DFT results

Calculations on TlAsSe2 (P2_1/c) with HSE06+D3 yield a formation energy of -0.25 eV per atom.
With PBE0, we obtain for Ba2BiInSe5 (Cmc21) a theoretical least direct gap of 2.79 eV.
With AM05, we obtain for AgHf (P4/nmm) a formation energy of -0.15 eV per atom.
Measurements on SrCO3 (Pnma) find a bulk modulus of 58 GPa (strontianite, isothermal, pressure derivative assumed 4, DAC compression). Calculations on strontianite (SrCO3) (Pnma) with LDA, Reuss's bound, as under hydrostatic pressure yield a bulk modulus of 69 GPa.
Calculations on chalcopyrite ZnSiAs2 (I-42d) with HSE06+D3 yield a volume of 20.8 Å³ per atom.
As measured, Ti3SiC2 (P63/mmc) has a Young's modulus of 343 GPa (300 K, resonant ultrasound spectroscopy). With r²SCAN, we obtain for alpha-Ti3SiC2 an isotropic Young's modulus of 353 GPa, an elastic constant C11 of 382 GPa, an elastic constant C12 of 90.7 GPa, an elastic constant C13 of 104 GPa, an elastic constant C33 of 372 GPa and an elastic constant C44 of 157 GPa.
Experimentally, CeVO4 (I41/amd) has a = 7.354, c = 6.488 Å (wakefieldite, zircon type, natural mineral with small Pb content). Calculations on CeVO4 (I41/amd) with r2SCAN+rVV10 yield a lattice constant a of 7.348 Å and a lattice constant c of 6.454 Å.
Experiment gives Pt (Fm-3m) a = 3.92 Å (fcc). Calculations on Pt with r2SCAN+D4 yield a lattice constant a of 3.930 Å.
In the lab, OsO2 (P42/mnm) shows a formation enthalpy of -1.0176 eV/atom (298 K). Calculations on OsO2 (P4_2/mnm) with PET-MAD (a learned potential that was trained on r2SCAN), at its own relaxed structure and not DFT's yield a formation energy of -1.06 eV per atom.
Calculations on sillenite-type TiBi12O20 with revTPSS yield a bulk modulus of 58 GPa.
With vdW-DF2, we obtain for Mo5Ge3 (P6_3/mcm) a spin moment of Mo of 0.00 μB.
In experiments on ZrCl2 (phase not stated), the formation enthalpy is -502 kJ/mol (298.15 K). With LDA, we obtain for 3R-ZrCl2 (R3m) a formation energy of -2.00 eV per atom.